Simulation summary

We ran GGA-PBEsol on Bi₂ScAlO₆ [No. 146] and found that its volume is 12.2 Å³ per atom.

When tungsten carbide (WC) [P6<sub>3</sub>mc] is calculated with GGA-PBEsol, the density is 13.15 g/cm³, the mean distance to the nearest neighbour is 1.973 Å, the lattice constant a is 3.090 Å, the lattice constant c is 5.981 Å and the mean distance from the C site to its 4 nearest neighbours is 2.034 Å. In experiments on WC (P-6m2), the density is 15.63 g/cm³ (given as specific gravity).

We ran GGA-PBEsol on CGe<sub>4</sub>PbSi<sub>4</sub> [R3m] and found that its volume is 20.4 Å³ per atom.

When Rh3O4 [Fd-3m] is calculated with revPBE, the largest spin moment on one atom is 1.696 μB.

We ran GGA-PBEsol on orthorhombic barium titanate and found that its lowest optical phonon at the zone centre (negative if imaginary) is -73.15 cm⁻¹, its mean electronic relative permittivity is 6.145 and its long-wavelength refractive index (mean over directions) is 2.479. Measurements on it find a refractive index of 2.395 (orthorhombic, at 589 nm, least principal value). Measurements on BaTiO3 (tetragonal perovskite, P4mm) find an electronic permittivity of 5.3 (single crystal, ellipsometry).

We ran MACE-MPA-0 (machine-learned potential) on CrFeGeSi [P2<sub>1</sub>] (+1% biaxial strain in the (100) plane) and found that its volume is 12.6 Å³ per atom.

When tungsten triselenide (WSe<sub>3</sub>) [P4/nmm] is calculated with GGA-PBEsol, the formation energy is 0.23 eV per atom.

We ran DFT-LDA on vanadium diiodide (VI<sub>2</sub>) [P-3m1] and found that its elastic constant C33 is 24.49 GPa, its elastic constant C44 is 8.26 GPa, its largest spin moment on one atom is 3.183 μB and its Poisson's ratio (Hill average) is 0.257.

We ran LAK on CdCeCuO<sub>4</sub> [I4mm] (remark: doubtful: it includes the strain energy of another functional's geometry) and found that its formation energy is -2.17 eV per atom.

We ran PBE+D3 on CuC<sub>5</sub>N<sub>3</sub>H<sub>4</sub>S [P2<sub>1</sub>] and found that its hole mass (harmonic mean over directions) is 1.430 m_e.

We ran GGA-PBEsol on BaCaTi₂O₆ [No. 123] (+2% strain along [001], no Poisson relaxation) and found that its electron effective mass is 0.56 electron masses.

We ran r2SCAN meta-GGA on tin carbide (SnC) [P6<sub>3</sub>mc] (+2% biaxial strain in the (0001) plane) and found that its hole mass (harmonic mean over directions) is 0.185 m_e and its mean in-plane stress, positive in tension is 6.236 GPa.

We ran GGA-PBE on BaCu<sub>2</sub>O<sub>4</sub>Sr [Amm2] and found that its volume is 16.1 Å³ per atom.

We ran HSE06 hybrid DFT on an ultrathin sheet of SSeTi (on the lattice of ZrSSe) (remark: doubtful) and found that its ionization energy is 6.34 eV.

We ran DFT-LDA on L12 LaPb3 [Pm-3m] (-2% biaxial strain in the (001) plane) and found that its density of states within about 0.2 eV of the Fermi level is 0.632 states/eV per atom and its mean in-plane stress, positive in tension is -1.341 GPa.

We ran DFT-LDA on a sheet of MgSnS2 (+2% uniaxial strain along a shortest lattice vector) and found that its electron effective mass is 0.27 electron masses.

When an ultrathin sheet of S<sub>4</sub>SnZr (on the lattice of ZrSnSe4) is calculated with GGA-PBE, the ionization energy is 6.71 eV.

When an ultrathin sheet of GaInSSe (+4.8% uniaxial strain in its plane, at right angles to a shortest lattice vector, other dimensions held) is calculated with r2SCAN meta-GGA, the computed smallest direct gap is 1.571 eV.

We ran GGA-PBE on TaW<sub>2</sub> [Fmmm] (+1.2% biaxial strain in the (001) plane) and found that its lattice constant a is 3.254 Å, its lattice constant b is 4.628 Å, its lattice constant c is 13.47 Å, its density is 17.96 g/cm³, its mean distance to the nearest neighbour is 2.746 Å and its shortest distance from W to its first shell of neighbours is 2.718 Å.

When Nd<sub>2</sub>O<sub>4</sub>Pd [I4/mmm] is calculated with GGA-PBE, the density is 7.566 g/cm³. In the lab, Nd2O4Pd (I4/mmm) shows a density of 7.654 g/cm³ (X-ray density, X-ray powder diffraction).

When Hf<sub>2</sub>O<sub>6</sub>PbSr [Fm-3m] is calculated with GGA-PBE, the computed smallest direct gap is 3.267 eV.

We ran GFN1-xTB (tight binding) on Al<sub>4</sub>AsP<sub>2</sub>Sb [Pmm2] (remark: without LO-TO splitting) and found that its highest zone-center phonon is 409 cm⁻¹.

We ran GGA-PBEsol on an ultrathin sheet of Br<sub>2</sub>ClNi<sub>2</sub>P (-3% uniaxial strain in its plane, at right angles to a shortest lattice vector) and found that its magnetic moment is 0.19 μB per atom.

We ran PET-OMAD-S (machine-learned potential) on N<sub>2</sub>ScY [I4<sub>1</sub>/amd] and found that its shear modulus (Hill average) is 131.1 GPa, its Young's modulus (Hill average) is 314.0 GPa, its elastic constant C11 is 350.3 GPa, its elastic constant C12 is 77.83 GPa, its elastic constant C13 is 82.12 GPa and its elastic constant C33 is 374.2 GPa.

When ordered Ge<sub>0.25</sub>Si<sub>0.75</sub> [Pm] (-4.5% biaxial strain in the (001) plane, other dimensions held) is calculated with GGA-PBE, the mean distance to the nearest neighbour is 2.307 Å, the shortest distance from Ge to its first shell of neighbours is 2.335 Å and the longest distance from Ge to its first shell of neighbours is 2.382 Å.

When γ-dicalcium silicate (+2.4% biaxial strain in the (010) plane) is calculated with GGA-PBEsol, the energy relative to the unstrained cell is 7.461 meV/atom and the mean in-plane stress, positive in tension is 3.807 GPa.

We ran GGA-PBEsol on FeMnNi<sub>9</sub>Pt [P3m1] (-1.6% biaxial strain in the (0001) plane) and found that its lattice constant a is 4.924 Å, its lattice constant c is 6.190 Å, its density is 10.65 g/cm³, its mean distance to the nearest neighbour is 2.448 Å, its shortest distance from Ni to its first shell of neighbours is 2.437 Å and its longest distance from Ni to its first shell of neighbours is 2.548 Å.

When ZrPd4AuZn2 [R-3m] (at 2.5 GPa) is calculated with r2SCAN meta-GGA, the volume is 15.5 Å³ per atom.

We ran r2SCAN meta-GGA on an ultrathin sheet of GeS<sub>4</sub>Sb<sub>2</sub> (remark: doubtful) and found that its electron affinity is 4.81 eV.

We ran DFT-LDA on ordered Sc<sub>0.5</sub>Al<sub>0.5</sub>N [P2/m] and found that its computed band gap is 0.56 eV.

When NbAl5 [P6322] (-1.6% uniaxial strain along [0001]) is calculated with PET-MAD-S 1.6 (machine-learned potential), the volume is 15.9 Å³ per atom.

When MgHgW2O8 [P2] is calculated with r2SCAN+rVV10, the volume is 12.0 Å³ per atom.